DFT (PBEsol) gives Ti3C [P-6m2] a rigidity modulus of 62 GPa and a Young's modulus of 162 GPa.

r2SCAN meta-GGA gives HgW7Si14N28 [P-6] a calculated E_gap of 2.21 eV.

DFT (PBEsol) gives alpha-sodium trioxovanadate(V) [C2/c] a calculated E_gap of 3.25 eV. Experimentally, it has a band gap of 3.1 eV (powder, 295 K, diffuse reflectance).

HSE06 hybrid DFT predicts that Pb3WN4 [I-43m] has a net magnetization of 0.00 μ_B/atom.

r2SCAN+rVV10 gives ZnAu2SiS4 [P-42c] a calculated density of 4.81 g/cm^3, an E_hull (compound itself excluded from the hull) of 132 meV/atom and an E_coh of 3.72 eV atom⁻¹.

r2SCAN meta-GGA predicts that K2TaVN4 [Pbca] has an incompressibility of 60 GPa.

r2SCAN+U gives Ca4Cr3VO16 [C222] an enthalpy of formation of -2.46 eV atom⁻¹.

r2SCAN+rVV10 predicts that AlAsSe [Pm] has a net magnetization of 0.00 μ_B/atom.

r2SCAN meta-GGA predicts that Li8Hf7N12 [C2/m] has a calculated E_gap of 1.57 eV.

r2SCAN meta-GGA predicts that the (191) surface of Ti3AlGeSi4 [Cmcm] has an electron work function of 4.40 eV.

r2SCAN meta-GGA predicts that Mg2Ni2Al [I4/mmm] has a rigidity modulus of 45 GPa and a Young's modulus of 115 GPa.

r2SCAN meta-GGA gives the (0001) surface of Al38VN39 [P31m] an E_surf of 2.26 J m-2.

r2SCAN meta-GGA gives barium metaniobate (BaNb2O6) [P-1] a calculated E_gap of 3.93 eV. In the lab, BaNb2O6 (C2221) shows a band gap of 3.77 eV (powder, diffuse reflectance).

r2SCAN meta-GGA gives the (210) surface of NiRuP [F-43m] (no spin) an electron work function of 4.82 eV.

r2SCAN meta-GGA predicts that GaAlAs2 [Pmc21] has an incompressibility of 74 GPa.

r2SCAN meta-GGA gives K8HfMo6O24 [P21/c] an incompressibility of 29 GPa.

r2SCAN+rVV10 predicts that a neutral vacant S site in CdSc2S4 [Fd-3m] (μ_S at the S-rich limit) has a defect formation enthalpy ΔH_f of 3.58 eV.

r2SCAN meta-GGA predicts that orthorhombic CaVO3 (120) [Pnma] has an E_surf of 0.96 J m-2.

r2SCAN meta-GGA predicts that Sr6RhCu5As6 (30-34) [P-62m] has an E_surf of 0.87 J m-2.

HSE06 hybrid DFT predicts that AgCrP2S6 [P2/c] has a calculated minimum direct band gap of 2.35 eV. In the lab, AgCrP2S6 (P2/c) shows an optical gap of 1.32 eV (300 K, absorption onset from transmission and reflection).

r2SCAN+U predicts that PbMo2O8 [I-4] has a net magnetization of 0.00 μ_B/atom.

GLLB-SC predicts that Bi3AsTe3 [P21/m] has a calculated energy gap at the GLLB-SC level of 0.46 eV.

r2SCAN meta-GGA predicts that Sr3YbO4 [Pm-3m] has a net magnetization of 0.00 μ_B/atom.

r2SCAN+U ΔSCF, scaled to measurement gives LiSr3Ca2YMg11N12 [Cm] an estimated E_abs (Ce³⁺, lowest 4f→5d) of 1.82 eV.